Simulation summary

compound & symmetry & case & theory & remark & net magnetic moment μ [μB per atom] & expt. \\
\hline
tetragonal AlRuLa$_2$O$_6$ & P4/mmm & - & PBE & - & 0.07 & - \\
rhombohedral bismuth iron oxide & R3c & +2% [0001] uniaxial strain & r²SCAN & not the ground state & 1.00 & BiFeO3 (perovskite): saturation moment per atom = 0.01 μB (in a saturating field, 5 K, weak ferromagnetism of canted antiferromagnet, epitaxial film, SQUID magnetometry) \\
cubic Pd$_4$LaGd & F-43m & (001) plane strained biaxially by -1% & PBEsol & - & 1.17 & - \\
tetragonal Sn$_2$Ti$_2$Ca & P4/nmm & - & PBE & doubtful & 0.50 & - \\
cubic Ni$_6$Eu$_3$Li$_2$ & Im-3m & - & PBE+U & - & 1.95 & - \\
hexagonal Mn$_3$CrO$_8$ & P6$_3$mc & - & PBE+U & - & 0.92 & - \\
trigonal VMoS$_2$Se$_2$ & P3m1 & (0001) plane strained biaxially by -2.4% & LDA & - & 0.08 & - \\
trigonal Al$_5$Ag$_2$Co & P-3m1 & +1.6% [0001] uniaxial strain & MS2 & - & 0.13 & - \\
tetragonal PbMnCa & P4/nmm & at the lattice parameters of CaMnSn & LAK & - & 1.48 & - \\
tetragonal NiCoMo & I4mm & at the lattice parameters of FeCoNi & PBEsol & doubtful & 0.11 & - \\
trigonal Sn$_4$VS$_9$Se & P3m1 & (0001) plane strained biaxially by -2.4% & PBE+D3(BJ) & - & 0.07 & - \\
tetragonal NiRh$_5$Ti$_4$ & P4/mmm & - & r²SCAN & - & 0.06 & - \\
trigonal ReSnSe$_4$ & P3m1 & at 4 GPa & PBE & - & 0.15 & - \\
CeRhIn5 & P4/mmm & -3.6% biaxial strain in the (001) plane & PW91 & - & 0.10 & - \\
Ca4Mn3O10 & I4/mmm & - & PBE+U & - & 0.18 & - \\
hexagonal Ni$_5$Lu & P6/mmm & (11-20) plane strained biaxially by +2.4% & revPBE & - & 0.24 & - \\
hexagonal Co$_4$GePt & P-6m2 & - & PBE & - & 0.96 & - \\
rhombohedral iron palladium & R-3m & - & r²SCAN & - & 1.68 & Fe0.5Pd0.5 (alloy, Fm-3m): saturation moment per atom = 1.604 μB \\
CrVO4 & Cmmm & -2% uniaxial strain along [001] & PBE & - & 0.50 & - \\
monoclinic NiMnPd$_2$O$_4$ & C2/m & at the lattice parameters of Pd$_2$CoNiO$_4$ & PBEsol & - & 0.53 & - \\
trigonal ReWS$_3$Se & P3m1 & - & optB88-vdW & - & 0.09 & - \\
hexagonal manganese bismuthide & P6$_3$/mmc & - & LDA & - & 1.62 & saturation moment per atom = 1.98 μB (0 K) \\
tetragonal Al$_2$NiCo & P4/mmm & - & PBEsol & - & 0.12 & - \\
orthorhombic vanadium(IV) oxide & Pmc2$_1$ & (001) plane strained biaxially by +1.5% & revTPSS & not the ground state & 0.00 & - \\